| crystal | symmetry | case | theory | remark | result | measured |
|---|---|---|---|---|---|---|
| ordered Ba0.5Sr0.5 | - | film with its surfaces parallel to the (10-10) planes, thickness ~11 Å, Ca replacing the outermost Ba atoms | PBEsol+SOC | - | work function 2.6 eV | - |
| potassium copper sulfide (KCuS) | Pnma | - | PBEsol+D3 | doubtful: it includes the strain energy of another functional's geometry | formation energy -0.7 eV/atom | - |
| CsCl-type RuSi | Pm-3m | Pb_Ru, sublattice concentration 1/16 | BEEF-vdW | - | density of states within about 0.4 eV of the Fermi level 0.345 states/eV per atom | - |
| Al4SeS5 | Cm | - | PET-OMat-S+D3(BJ) (machine-learned potential) | - | shear modulus (Hill average) 22.89 GPa; Young's modulus (Hill average) 58.25 GPa; highest zone-centre vibration of the computed cell 493.3 cm⁻¹; energy of mixing from Al2S3 and Al2Se3 in the Cmc21 structure 10.96 meV/atom; Poisson's ratio (Hill average) 0.273 | - |
| Ga2Al5SiP2Sb6 | Cm | middle pair | PET-OMat-S (machine-learned potential) | - | interaction energy of the pair (negative for attraction) 0.238 eV | - |
| Pb6SeTe5 | Pmmm | P_Te (site 3 of 3), sublattice concentration 1/10 | HSE06 hybrid DFT | - | computed widest gap near the Fermi level 0.902 eV; computed gap between filled and empty levels 0.000 eV | - |
| NbSe2IBr | P-1 | freestanding sheet, layer number N = 1 | r2SCAN+D3(BJ) | doubtful | hole mass (harmonic mean over directions) 1.497 m_e | - |
| titanium aluminum niobium carbide (TiAlNb2C4) | P-1 | Al_Nb[0], 32-atom cell, chemical potentials of the pure elements | PET-MAD-S 1.6 (machine-learned potential) | - | formation energy 2.2 eV | - |
| yttrium gold aluminum silicide (Y3AuAl3Si2) | P-62m | (10-10)-oriented surface, 12.0 Å thick layer | DFT (PBEsol) | - | density of states within about 0.2 eV of the Fermi level 0.436 states/eV per atom | - |
| Sr2BiI | R-3m | (11-20) surface, 9.7 Å film | HSEsol | - | computed band gap 1.2 eV | - |
| intermetallic SrPd2In | P63/mmc | - | r2SCAN+SOC | - | density of states within about 0.2 eV of the Fermi level 0.461 states/eV per atom | - |
| intermetallic Pt7Cu | Fm-3m | Al_Cu, sublattice concentration 1/4 | DFT (PBEsol) | - | density of states within about 0.4 eV of the Fermi level 1.063 states/eV per atom | - |
| lanthanum aluminum antimonide (La6AlSb2) | - | film with its surfaces parallel to the (10-10) planes, about 7 Å thick, orientation given in the ordered crystal's axes, with neodymium in place of the outermost lanthanum | DFT (PBEsol) | - | computed band gap 0.0 eV | - |
| zirconium germanide (Zr2Ge) | I4/mcm | - | MS2 | - | density of states within about 0.4 eV of the Fermi level 0.568 states/eV per atom | - |
| Sr4SbAsBr2 | P21/m | - | MACE-MPA-0 (machine-learned potential) | - | volume 36 Å³/atom | - |
| Ru3Co3Ni2Al4 | P2/m | (100) surface, 18.2 Å film | DFT (PBEsol) | - | density of states within about 0.2 eV of the Fermi level 0.960 states/eV per atom; spin polarisation near the Fermi level -4.88 %; largest spin moment on one atom 1.000 μB | - |
| GeBi4Te7 | P-3m1 | Si substituting for Te (site 2 of 4), 1 in 21 | DFT-LDA | - | computed widest gap near the Fermi level 0.324 eV; computed gap between filled and empty levels 0.000 eV | undoped GeBi4Te7 (P-3m1): band gap 0.21 eV (powder, temperature dependence of resistivity in the intrinsic region) |
| titanium gallium oxide (Ti6Ga2O) | Fm-3m | (111)-oriented surface, 18.5 Å thick layer | DFT (PBEsol) | - | work function 4.3 eV | - |
| A15 V3Ge | - | - | PBEsol+DMFT | - | largest lasting moment of a d shell in the paramagnet 0.308 μB; largest instantaneous moment of a d shell 1.889 μB | - |
| K2CeAg2S4 | C2/m | - | DFT (PBEsol) | - | formation energy -1.1 eV/atom | - |
| Sr2Zn2Sb2O | P63/mmc | neutral O vacancy, 42-atom cell | HISS | - | computed widest gap near the Fermi level 1.395 eV; computed gap between filled and empty levels 1.395 eV | - |
| intermetallic Mg3Pd2Ag3 | P-62m | (10-10)-oriented surface, 18.8 Å thick layer | PET-OMat-S (machine-learned potential) | - | surface energy 1.1 J/m2 | - |
| BaHf3N4 | P63/mmc | Ti substituting for Hf (site 2 of 2), 1 in 18 | r2SCAN meta-GGA | - | lattice constant a 3.265 Å; lattice constant c 23.17 Å; mean distance from the doped site to its 6 nearest neighbours 2.221 Å; change in volume per atom -0.688 % | - |
| Ca3Au4 | R-3 | Ga substituting for Au (site 1 of 3), 1 in 16 | DFT (PBEsol) | - | substitution energy 0.8 eV | - |
| InGaS2Se | Cmc21 | - | PET-OMAD-S+D3(BJ) (machine-learned potential) | - | lowest optical phonon at the zone centre (negative if imaginary) 39.56 cm⁻¹ | - |
| Ca3Mg2Al | P4/mmm | - | PET-MAD-S 1.6 (machine-learned potential) | - | bulk modulus 29 GPa | - |
| intermetallic ZrIrPt2 | P4/mmm | V_Pt[0], 32-atom cell, chemical potentials of the pure elements | r2SCAN meta-GGA | - | formation energy 2.5 eV | - |
| BaCa2Br6 | P-31m | (11-20) surface, 3.7 Å film | vdW-DF2 | - | ionization energy 7.0 eV | - |
| MgY8S4 | C2/m | neutral C interstitial, 26-atom cell, from the pure elements | SG4 | doubtful: it includes the strain energy of another functional's geometry | formation energy -0.8 eV | - |
| lanthanum lead sulfide (La5Pb3S) | P63/mcm | H_i[0], 36-atom host supercell | vdW-DF3-opt2 | - | density of states within about 0.4 eV of the Fermi level 0.717 states/eV per atom | - |
| Rb5H3Cl2 | C2/m | - | PET-OMAD-S+D3(BJ) (machine-learned potential) | - | formation energy -1.0 eV/atom | - |
| platinum palladium silicide (PtPdSi) | Pnma | Ni_Pd, sublattice concentration 1/8 | r2SCAN+rVV10 | - | density of states within about 0.4 eV of the Fermi level 0.189 states/eV per atom | - |